## TbCrO3 (Pnma)
hybrid DFT (HSE06) results
remark: 4f levels left out
calculated band gap: 4.42 eV
expt.: optical gap = 3.27 eV (from a Tauc plot for a direct gap, at an unstated temperature, by diffuse reflectance, on a powder)

## Pd7RhSe4S4 (P-4)
DFT (r2SCAN) results
calculated band gap: 0.12 eV

## Mg2MnSnO6 (R3)
r²SCAN+U+rVV10 results
calculated band gap: 2.96 eV

## Bi3O4 (P-1)
r²SCAN+rVV10 results
calculated band gap: 0.00 eV